Hf2AlRu3 (space group P-3m1, No. 164)
functional: PET-OMAD-S (machine-learned potential)
polycrystalline shear wave velocity: 2.818 km/s
elastic Debye temperature θD: 376.4 K

Pb3ZrTi2O9 (space group P4mm), Bi substituting for Pb (site 3 of 3), 1 in 6
functional: PBE
a: 3.967 Å
lattice constant c: 13.42 Å
average bond length at the dopant site (4 nearest neighbors): 2.322 Å
relative change in volume per atom: -2.219 %

Ta2GaC MAX phase
functional: PBEsol
a: 3.096 Å
lattice constant c: 13.50 Å
expt.: a = 3.1, c = 13.57 Å (MAX phase)

nickel tungsten oxide (NiWO4) (space group P2/c, No. 13), (001) surface plane, 7.4 Å film
functional: PBE
E_vac − E_CBM: 6.04 eV

Au3CuSn4 (space group C2/m, No. 12)
functional: PBE
volume per atom: 22.7 Å³ per atom

TaSe2 (space group P63/mmc), P substituting for Se, 1 in 16
functional: PBE+D3(BJ)
a: 3.421 Å
lattice constant c: 12.60 Å
average bond length at the dopant site (3 nearest neighbors): 2.448 Å
relative change in volume per atom: -0.805 %

pyrite-type PtSb2 (space group Pa-3)
functional: MACE-MPA-0 (machine-learned potential)
volume per atom: 23.4 Å³ per atom
expt.: volume = 22.28 Å³/atom (diffraction)

TaSiC2 (space group P3m1, No. 156), neutral Ta self-interstitial, 36-atom cell, from the pure elements
functional: vdW-DF-cx
remark: doubtful: it includes the strain energy of another functional's geometry
E_f: 4.58 eV

Ta2NbC3 (space group I4/mmm, No. 139), neutral interstitial O atom, 30-atom cell
functional: PBEsol
electronic DOS in a window of about ±0.4 eV centered on the Fermi energy: 0.304 states/eV per atom

Si3Ge2Sn (space group P3m1, No. 156)
functional: PBE
stiffness matrix element C44: 40.84 GPa

Sc2Ni2Sn (space group P4/mbm), (100) surface, 7.1 Å film
functional: PBE
⟨dNN⟩: 2.581 Å
z_max − z_min of the slab's atomic positions: 5.594 Å
shortest interatomic distance: 2.486 Å

ordered LiTa0.5Nb0.5O3 (space group R-3, No. 148), (11-20) surface plane, 5.2 Å film
functional: HSE06@PBE
remark: doubtful: the cells may differ in a second way, such as a distortion that only some of them made, so their differences needn't come from the stated change
E_vac − E_CBM: 2.25 eV

Li2ScAg2 (space group C2/m, No. 12), neutral missing Sc atom, 30-atom cell, from the pure elements
functional: PET-OMat-S (machine-learned potential)
E_f: 0.63 eV

Rb2PtCl4 (space group P4/mmm)
functional: HSEsol
theoretical widest band gap in the vicinity of the Fermi level: 3.512 eV
theoretical E_LUMO − E_HOMO: 3.512 eV

MnP-type nickel monosilicide (space group Pnma, No. 62), (100) surface plane, 5.1 Å film
functional: PBE
surface energy: 2.04 J/m^2

Hf2ZrSeS5, ultrathin sheet
functional: r²SCAN
remark: doubtful: it includes the strain energy of another functional's geometry
mixing enthalpy ΔH_mix with respect to Hf2ZrS6 and Hf2ZrSe6 in the same 2D structure: -0.878 meV atom⁻¹

InCu3O2 (space group R-3m, No. 166), (0001) surface plane, 9.8 Å film
functional: PBE+U+D3(BJ)
E_vac − E_CBM: 3.99 eV

rorisite (CaFCl) (space group P4/nmm), neutral Ca vacancy, 48-atom cell
functional: PBE
average outward relaxation of the first-neighbor shell around the defect: 0.207 Å
maximum change in position of a host atom: 0.208 Å

MgMnS2 (space group Cm, No. 8), (010) surface plane, 7.3 Å film
functional: HSE06
remark: not the ground state
theoretical band gap Eg: 2.50 eV

Ge4SnC3 (space group P3m1, No. 156), neutral missing Ge atom (site 4 of 4), 32-atom cell
functional: PBE
remark: doubtful
electronic DOS in a window of about ±0.4 eV centered on the Fermi energy: 0.150 states/eV per atom

YScAlN3 (space group P3m1, No. 156), (11-20) surface plane, 6.4 Å film
functional: r²SCAN
ionization potential: 3.45 eV

Hf2TiSnS8 (space group Cm), sheet, 1 layer
functional: LDA
theoretical smallest valence-to-conduction band gap at the same k-point: 0.775 eV

tetragonal barium metatitanate (space group P4mm, No. 99), neutral Ti self-interstitial, under -1% of biaxial strain in the (001) plane, 40-atom cell, from the pure elements
functional: PBE
E_f: 3.82 eV

ordered AlP0.8As0.2 (space group I-4, No. 82), (100) surface plane, 4.4 Å film
functional: PBE
E_vac − E_CBM: 4.64 eV